thorium cobalt silicide (ThCoSi₃) (I4mm) / r²SCAN / a-axis length: 4.159 Å / cell parameter along the c axis: 9.438 Å
potassium lead phosphide (K₂Pb₃P) (R-3m) / PET-OMat-S (machine-learned potential) (remark: doubtful: it relaxed to a cell whose proportions differ from the given one's by over 8%) / aggregate shear-wave velocity V_S: 1.424 km s⁻¹ / θ_D from the mean sound velocity: 147.3 K
PtCuAl3 (P3m1), Co substituting for Cu, 1 in 6 / PBEsol / density of states N(E) averaged over approximately E_F ± 0.4 eV: 0.207 states/eV per atom
(10-10)-oriented 2H-zinc sulfide surface, 6.6 Å film / PBEsol / calculated band gap E_g: 2.38 eV; vs measured: bulk ZnS (2H, P63mc): band gap 3.91 eV (2 K, gap at Gamma)
CdTiCl6 (C2), sheet, 2 layers / PBE+D3(BJ) / calculated direct gap E_g,dir: 2.007 eV
magnesium zinc oxide (MgZn₃O₄) (Pm), neutral vacant O site (site 1 of 4), 32-atom cell, from the pure elements / PBEsol / E_form: 4.30 eV
Sn₂S₃Se (Pm), nanosheet, 2 layers / LDA (remark: doubtful) / E_vac − E_CBM: 5.47 eV
titanium monosilicide (Cmmm), Ge substituting for Si, 12.5% Ge / PBE / density of states N(E) averaged over approximately E_F ± 0.4 eV: 0.629 states/eV per atom
hafnium zirconium nitride (HfZr₂N₃) (P-3m1) / PBE / bulk modulus B: 254 GPa
Nb₃CN₂ (P-6m2) / PBE / density of states N(E) averaged over approximately E_F ± 0.4 eV: 0.384 states/eV per atom
BiSbTe₃ (P-1) / PBEsol+D3(BJ) / calculated electronic gap between occupied and empty levels: 0.155 eV
boron nitride (P-6m2), nanosheet, 1 layer / LDA (VWN) / calculated band gap E_g: 4.54 eV; vs measured: BN (P-6m2): optical gap 5.83 eV (film, 1 layer, UV-vis absorption)
GeC₃Si₆ (Cm) / PBEsol / a-axis length: 11.39 Å / b lattice parameter: 3.335 Å / cell parameter along the c axis: 8.450 Å
InGaNAs (R3m) / PET-MAD-S 1.6 (machine-learned potential) / lowest zone-center optical phonon frequency (negative if imaginary): 63.99 cm⁻¹
potassium indium sulfide (KInS₂) (I-42d), (110)-oriented surface, 5.1 Å film / PBE (remark: doubtful: it includes the strain energy of another functional's geometry) / γ_surf: 0.17 J m-2
scandium gallium nitride (ScGaN₂) (P2/m) / PBE0 / calculated band gap E_g: 3.20 eV
SnSiO4 (C2221) / PBE+D3 / hole effective mass (harmonic mean over directions): 3.349 m_0
zirconium tin sulfide (ZrSnS₄) (P2/m) / HSE06 / calculated band gap E_g: 0.48 eV
SnBiSbTe₄, neutral antisite Bi on the Sb sublattice in a sheet, 28-atom cell / r²SCAN (remark: doubtful) / E_vac − E_CBM: 4.23 eV
(001)-oriented lanthanum yttrium oxide surface (C2/m), 22.9 Å film / r²SCAN / ionization potential: 5.23 eV
tungsten molybdenum silicide (W₂MoSi₆) (Fmmm), (110)-oriented surface, 7.9 Å film / PBE / density of states N(E) averaged over approximately E_F ± 0.2 eV: 0.455 states/eV per atom
silver zinc tin telluride (Ag₂ZnSnTe₄) (I-4), Ga substituting for Sn, 1 in 4 / PBEsol / calculated electronic gap between occupied and empty levels: 0.000 eV / calculated largest energy gap near the Fermi level: 0.314 eV
Nb2S3Se (P3m1), neutral S-on-Se antisite (site 1 of 2), 36-atom cell, from the pure elements / MACE-MPA-0 (machine-learned potential) (remark: doubtful: it includes the strain energy of another functional's geometry) / E_form: -0.38 eV
TiSi2-type titanium digermanide / PBE / enthalpy of formation: -0.43 eV/atom
Ti2N2O (Cmc21), (010) surface, 6.0 Å film / PBEsol / E_vac − E_CBM: 2.66 eV
intermetallic RuCo₃Ni₂ (Pmmm) / r²SCAN / density of states N(E) averaged over approximately E_F ± 0.2 eV: 1.055 states/eV per atom / spin polarization around the Fermi energy: -45.67 % / maximum site-projected spin moment: 1.958 μB
indium monosulfide (P6₃/mmc), nanosheet, 3 layers / PBE0@PBE / E_vac − E_CBM: 4.24 eV
vanadium dioxide, (100) slab, about 9 Å thick / PBEsol+U / net magnetic moment μ: 0.33 Bohr magnetons per atom
yttrium scandium nitride (YScN₂) (P4/mmm), neutral vacant Y site, 32-atom cell, from the pure elements / PBEsol (remark: doubtful) / E_form: 9.23 eV
intermetallic MoIr₃ (Pm-3m), neutral H at an interstitial site, 32-atom cell, Ir-rich / PBEsol / E_form: 0.68 eV
GaSn (P63/mmc), (10-10) surface, 3.8 Å film / LDA / density of states N(E) averaged over approximately E_F ± 0.2 eV: 0.652 states/eV per atom
(0001)-oriented rhombohedral lanthanum oxyfluoride surface (R-3m), 20.1 Å film / HSE06@PBE / ionization potential: 6.72 eV